First-principles data

crystal  symmetry  system  theory  remark  result  measured
W₃MoS₇Se  P3m1, trigonal  uniaxial strain ∥ [1-100]: -1.5%, transverse dimensions constant  PBE+D3(BJ)  -  theoretical band gap 0.7 eV  -
TiNbN₂  P4/mmm, tetragonal  uniaxial strain ∥ [100]: +2%, transverse dimensions constant  DFT (PBE)  doubtful  energy relative to the unstrained cell 5.167 meV/atom  -
c-sodium tetraselenophosphate  -  -  DFT-LDA  without LO-TO splitting  highest zone-center phonon frequency 402 cm-1  -
AgCoAlF₆  P321, trigonal  -  PBE+U  -  lattice constant a 9.049 Å; lattice constant c 4.868 Å  -
FeZnGeO₄  Pnma, orthorhombic  -  PBE+U  -  volume 12 Å³/atom  -
ordered In₀.₈Al₀.₂P  R3m, rhombohedral  ε_biax = +1.2% in the (10-10) plane  DFT (PBE)  -  lattice constant c 51.45 Å; density 4.152 g/cm³; mean distance to the nearest neighbour 2.521 Å; shortest distance from P to its first shell of neighbours 2.391 Å; longest distance from P to its first shell of neighbours 2.613 Å; strain normal to the (10-10) plane -0.819 %  -
NbC  Fm-3m  on the lattice of ZrC  DFT-LDA  -  density of states within about 0.2 eV of the Fermi level 0.420 states/eV per atom; mean Fermi velocity 7.291 10⁵ m/s  -
Mg₆AgSb  Amm2, orthorhombic  -  PET-OMat-S (machine-learned potential)  -  shear modulus (Hill average) 10.11 GPa; Young's modulus (Hill average) 27.75 GPa; Poisson's ratio (Hill average) 0.373; longitudinal speed of sound in a polycrystal 3.774 km/s; transverse speed of sound in a polycrystal 1.699 km/s; elastic Debye temperature 202.8 K  -
In₂GaP₂As  I-4m2, tetragonal  -  DFT (PBEsol)  -  volume 24 Å³/atom  -
AgHP₂O₆  R32, rhombohedral  -  DFT (PBEsol)  -  density 5.580 g/cm³; mean distance to the nearest neighbour 1.766 Å; lattice constant a 4.741 Å; lattice constant c 12.24 Å; mean distance from the Ag site to its 3 nearest neighbours 2.078 Å  -
Mg2ZnO3  P-3m1  +2.4% biaxial strain in the (0001) plane  DFT (PBEsol)  -  theoretical smallest direct gap 2.784 eV  -
RhAl₂  P4/mmm, tetragonal  -  DFT (PBE)  -  density of states within about 0.2 eV of the Fermi level 0.423 states/eV per atom; mean Fermi velocity 7.182 10⁵ m/s  -
Al₃PAsSb  P3m1, trigonal  ε_biax = -4.5% in the (0001) plane  PET-MAD-S 1.6 (machine-learned potential)  -  energy relative to the unstrained cell 45.39 meV/atom; mean in-plane stress, positive in tension -7.112 GPa  -
Rh₅PtB₆  R32, rhombohedral  ε_biax = -0.5% in the (0001) plane  DFT (PBEsol)  -  energy relative to the unstrained cell 0.520 meV/atom; mean in-plane stress, positive in tension -1.471 GPa  -
LiV2OF7  Cm  -  r2SCAN meta-GGA  -  largest spin moment on one atom 1.010 μB  -
GdMn2  F-43m  -  DFT (PBEsol)  not the ground state  density of states within about 0.2 eV of the Fermi level 1.552 states/eV per atom; spin polarisation near the Fermi level 2.21 %; largest spin moment on one atom 6.874 μB  -
TlSe-type KInS₂  -  -  DFT (PBEsol)  -  elastic Debye temperature 232.4 K  -
MnCo₇  P4/mmm, tetragonal  ε_biax = -2% in the (110) plane  DFT (PBE)  -  volume 11 Å³/atom  -
lanthanum platinum bismuthide  F-43m, cubic  in the DyPtBi lattice  r2SCAN meta-GGA  -  shear modulus (Hill average) 45.90 GPa; Young's modulus (Hill average) 123.3 GPa; elastic constant C11 214.6 GPa; elastic constant C12 88.66 GPa; elastic constant C44 37.08 GPa; Poisson's ratio (Hill average) 0.343  -
GeSi2  Imma  -  DFT (PBEsol)  -  volume 21 Å³/atom  -
yttrium chromite  Pnma, orthorhombic  ε_biax = -1% in the (100) plane  r2SCAN meta-GGA  not the ground state  lattice constant a 5.597 Å; lattice constant b 7.477 Å; lattice constant c 5.194 Å; density 5.772 g/cm³; mean distance to the nearest neighbour 2.027 Å; shortest distance from Y to its first shell of neighbours 2.219 Å  YCrO3 (orthorhombically distorted perovskite, Pnma): a = 5.243, b = 5.524, c = 7.536 Å (single crystal, Pbnm setting, X-ray diffraction, on the paper's own axes); unstrained YCrO3 (Pnma): density = 5780 kg/m³
Hf2SnGeO8  Cmmm  -  MACE-MPA-0 (machine-learned potential)  -  bulk modulus 188 GPa  -
Cu12Sn3Sb  Pmm2  +1.5% biaxial strain in the (001) plane  r2SCAN meta-GGA  -  longest distance from Cu to its first shell of neighbours 2.942 Å; strain normal to the (001) plane -2.523 %  -
Mn6GaSn  P-6m2  spins ferromagnetic  DFT (PBEsol)  doubtful  net magnetic moment 1.1 μB/atom  -